First-principles data

DFT (r2SCAN) gives Ag₂AlF₅ in Immm a bulk/shear modulus ratio of 3.25, a vl of 4.42 km/s, a vt of 2.06 km/s, an average elastic wave velocity vm of 2.32 km/s, a T_Debye of 295 K and a minimum lattice thermal conductivity of 0.86 W m⁻¹ K⁻¹. r2SCAN+rVV10 predicts that BaSn2S4 in Pnma has a bulk/shear modulus ratio of 4.38, a vl of 3.35 km/s, a vt of 1.40 km/s, an average elastic wave velocity vm of 1.59 km/s, a T_Debye of 150 K and a minimum lattice thermal conductivity of 0.34 W m⁻¹ K⁻¹. DFT (r2SCAN) predicts that AuPdRhSn in Pmmm (remark: metallic, and in good metals electrons carry most of the heat) has a bulk/shear modulus ratio of 3.06, a vl of 4.32 km/s, a vt of 2.06 km/s, an average elastic wave velocity vm of 2.32 km/s, a T_Debye of 272 K and a minimum lattice thermal conductivity of 0.73 W m⁻¹ K⁻¹. DFT (r2SCAN) predicts that schreibersite (Fe₃P) (remark: metallic, and in good metals electrons carry most of the heat) has a bulk/shear modulus ratio of 2.43, a vl of 6.18 km/s, a vt of 3.18 km/s, an average elastic wave velocity vm of 3.57 km/s, a T_Debye of 472 K and a minimum lattice thermal conductivity of 1.4 W m⁻¹ K⁻¹. r2SCAN+rVV10 predicts that Bi₃Se₂Te₂ in C2/m (remark: metallic, and in good metals electrons carry most of the heat) has a bulk/shear modulus ratio of 3.49, a vl of 2.49 km/s, a vt of 1.13 km/s, an average elastic wave velocity vm of 1.28 km/s, a T_Debye of 119 K and a minimum lattice thermal conductivity of 0.26 W m⁻¹ K⁻¹. DFT (r2SCAN) gives B₂Hf₂Zn in Cmmm (remark: metallic, and in good metals electrons carry most of the heat) a bulk/shear modulus ratio of 1.26, a vl of 5.59 km/s, a vt of 3.47 km/s, an average elastic wave velocity vm of 3.83 km/s, a T_Debye of 485 K and a minimum lattice thermal conductivity of 1.3 W m⁻¹ K⁻¹. DFT (r2SCAN) predicts that NS₂Y₃ in P3̄m1 (remark: metallic, and in good metals electrons carry most of the heat) has a bulk/shear modulus ratio of 1.61, a vl of 6.44 km/s, a vt of 3.76 km/s, an average elastic wave velocity vm of 4.17 km/s, a T_Debye of 467 K and a minimum lattice thermal conductivity of 1.1 W m⁻¹ K⁻¹. DFT (r2SCAN) predicts that PdRh₆V in P4/mmm (remark: metallic, and in good metals electrons carry most of the heat) has a bulk/shear modulus ratio of 1.92, a vl of 6.17 km/s, a vt of 3.43 km/s, an average elastic wave velocity vm of 3.82 km/s, a T_Debye of 474 K and a minimum lattice thermal conductivity of 1.3 W m⁻¹ K⁻¹. DFT (r2SCAN) gives Au₄YZn₆ in P6̄m2 (remark: metallic, and in good metals electrons carry most of the heat) a bulk/shear modulus ratio of 7.39, a vl of 3.41 km/s, a vt of 1.16 km/s, an average elastic wave velocity vm of 1.31 km/s, a T_Debye of 151 K and a minimum lattice thermal conductivity of 0.47 W m⁻¹ K⁻¹. DFT (r2SCAN) predicts that O₇SeTeZn₂ in P2₁ has a bulk/shear modulus ratio of 2.03, a vl of 4.05 km/s, a vt of 2.21 km/s, an average elastic wave velocity vm of 2.46 km/s, a T_Debye of 307 K and a minimum lattice thermal conductivity of 0.83 W m⁻¹ K⁻¹. Experiment gives NiO6RhSr3 (R-3c) a Debye temperature of 290 K (polycrystal, calorimetric, relaxation calorimetry). r2SCAN+U gives NiO₆RhSr₃ in R3̄c a bulk/shear modulus ratio of 2.06, a vl of 5.80 km/s, a vt of 3.14 km/s, an average elastic wave velocity vm of 3.51 km/s, a T_Debye of 440 K and a minimum lattice thermal conductivity of 1.2 W m⁻¹ K⁻¹. r2SCAN+rVV10 gives AgLaSnTe₃ in P2₁/m a bulk/shear modulus ratio of 1.84, a vl of 3.21 km/s, a vt of 1.80 km/s, an average elastic wave velocity vm of 2.01 km/s, a T_Debye of 189 K and a minimum lattice thermal conductivity of 0.38 W m⁻¹ K⁻¹. Experimentally, Ba3ZnRu2O9 (P63/mmc) has a Debye temperature of 390 K (polycrystal, calorimetric, heat capacity). DFT (r2SCAN) predicts that Ba3ZnRu2O9 in P63/mmc has a bulk/shear modulus ratio of 2.29, a vl of 5.36 km/s, a vt of 2.82 km/s, an average elastic wave velocity vm of 3.15 km/s, a T_Debye of 392 K and a minimum lattice thermal conductivity of 1.1 W m⁻¹ K⁻¹. DFT (r2SCAN) predicts that BaCa4Au5 in P4/mmm (remark: metallic, and in good metals electrons carry most of the heat) has a bulk/shear modulus ratio of 2.54, a vl of 3.02 km/s, a vt of 1.53 km/s, an average elastic wave velocity vm of 1.72 km/s, a T_Debye of 175 K and a minimum lattice thermal conductivity of 0.40 W m⁻¹ K⁻¹. DFT (r2SCAN) predicts that Al₂B₂Mn₅ in Cmce (remark: metallic, and in good metals electrons carry most of the heat) has a bulk/shear modulus ratio of 1.34, a vl of 6.57 km/s, a vt of 4.02 km/s, an average elastic wave velocity vm of 4.44 km/s, a T_Debye of 587 K and a minimum lattice thermal conductivity of 1.6 W m⁻¹ K⁻¹. DFT (r2SCAN) gives CuPd₆V₂ in Fmmm (remark: metallic, and in good metals electrons carry most of the heat) a bulk/shear modulus ratio of 2.66, a vl of 5.06 km/s, a vt of 2.53 km/s, an average elastic wave velocity vm of 2.84 km/s, a T_Debye of 348 K and a minimum lattice thermal conductivity of 0.96 W m⁻¹ K⁻¹.